Simulation summary

Experiment gives LaNi (Cmcm) a = 3.907, b = 10.81, c = 4.396 Å (on the paper's own axes). rev-vdW-DF2 predicts that the La-Ni compound LaNi (space group Cmcm, orthorhombic) has a lattice constant a of 3.822 Å, a cell parameter along the b axis of 10.751 Å and a unit cell dimension c of 4.355 Å.
G₀W₀@r2SCAN predicts that NaInTe₂ (sodium indium telluride) (space group I4/mcm, tetragonal) (lattice parameters and atomic positions from r2SCAN+rVV10) has a calculated minimum direct band gap of 1.88 eV.
r2SCAN0 predicts that Cr₅B₃ (chromium boride) (space group I4/mcm, tetragonal) has a site-resolved spin magnetic moment of Cr of 2.58 μ_B.
In the lab, AgGaS2 (I-42d) shows a Debye temperature of 255 K. r²SCAN predicts that chalcopyrite AgGaS₂ has a longitudinal sound velocity of 4.52 km s⁻¹, a transverse acoustic velocity of 2.08 km s⁻¹ and a Debye temperature θD of 249 K.